{"formula": "Ba8Sb4OH2", "sg": "I4/mmm", "xc": "PET-OMat-S (machine-learned potential)", "cell volume per atom [A^3/atom]": 35.2}
{"formula": "tetragonal NaSr2SiCl", "sg": "P4mm", "xc": "r2SCAN", "cell volume per atom [A^3/atom]": 43.4}
{"formula": "Janus SnSSe", "sg": "P3m1", "case": "+1.5% biaxial strain in the (0001) plane", "xc": "LDA (VWN)", "electron effective mass [mₑ]": 0.29}
{"formula": "rocksalt TaC", "case": "+3% uniaxial strain along [001]", "experiment": "unstrained TaC (Fm-3m): volume = 11.04 Å³/atom (diffraction)", "xc": "r2SCAN", "cell volume per atom [A^3/atom]": 11.4}
{"formula": "orthorhombic BaTeSe", "sg": "Fmmm", "case": "+0.5% biaxial strain in the (010) plane", "xc": "vdW-DF", "strain energy [meV per atom]": 0.457, "average of the two in-plane principal stresses (tension taken as positive) [GPa]": 0.379}
{"formula": "BiSbSe3", "sg": "Cc", "xc": "PBE", "crystal density [g cm⁻³]": 6.181, "average nearest-neighbor distance [Å]": 2.717, "a-axis lattice constant [Å]": 10.87, "b lattice parameter [Å]": 7.972, "c-axis lattice parameter [Å]": 7.314, "β angle of the conventional unit cell [deg]": 105.7}
{"formula": "rhombohedral MgZnO2", "sg": "R3m", "experiment": "MgZnO2 (alloy, P63mc): band gap = 4.5 eV (film)", "xc": "LDA", "calculated band-gap energy [eV]": 1.57}
{"formula": "Mo2Co", "sg": "Fm-3m", "xc": "SevenNet-l3i5 (machine-learned potential)", "remark": "not the ground state", "C11 [GPa]": 173.1, "C12 [GPa]": 210.7, "C44 [GPa]": 40.79}
{"formula": "tetragonal Pb2HfTiO6", "sg": "P4/mmm", "case": "started as Pmmm", "xc": "MACE-MPA-0 (machine-learned potential)", "relative energy vs. the P4/mmm polymorph [meV per atom]": 0.00}
{"formula": "wurtzite BeO", "case": "+1.6% biaxial strain in the (10-10) plane", "experiment": "unstrained BeO (bromellite, P63mc): highest zone-centre phonon = 1097 cm⁻¹ (Raman)", "xc": "Tersoff (force field)", "remark": "without LO-TO splitting", "ω_max(Γ) [cm⁻¹]": 1172}
{"formula": "tetragonal Zr2GeSiS2", "sg": "P-4m2", "case": "-1.6% biaxial strain in the (001) plane", "xc": "PBEsol", "calculated band-gap energy [eV]": 0.00}
{"formula": "trigonal PbCdSe2", "sg": "P3m1", "xc": "PBE", "electron effective mass [mₑ]": 0.34}